Calculated properties

r2SCAN gives MgRh4Al3 (I4/mmm) a volume of 13.5 Å³/atom.

r2SCAN gives CaSc2S4 (P21/m) a volume of 22.9 Å³/atom. Measurements on CaSc2S4 (Pnma) find a volume of 20.63 Å³/atom (diffraction).

r2SCAN+rVV10 predicts that LiSr2MnH6 (R-3m) has a volume of 10.4 Å³/atom.

r2SCAN predicts that NbNi5Ga4 (R-3m) has a volume of 12.5 Å³/atom.

r2SCAN+rVV10 predicts that PbBiTe (P3m1) has a volume of 33.0 Å³/atom.

r2SCAN+rVV10 gives CsBr4Cl (Pnma) a volume of 35.6 Å³/atom.

r2SCAN predicts that ZnBeGeO4 (Pnma) has a volume of 9.3 Å³/atom.

r2SCAN+rVV10 gives Cs2MnSnCl6 (P4/mmm) a volume of 30.0 Å³/atom.

PBE predicts that PdPb2 (Pa-3) has a volume of 26.8 Å³/atom. Measurements on PdPb2 (I4/mcm) find a volume of 22.95 Å³/atom (diffraction).

r2SCAN+rVV10 gives Sn3Se2Br2 (P21/m) a volume of 29.6 Å³/atom.

r2SCAN predicts that diniobium nitride (I41/amd) has a volume of 13.3 Å³/atom.

r2SCAN+rVV10 predicts that potassium trichloride (Pnnm) has a volume of 28.1 Å³/atom.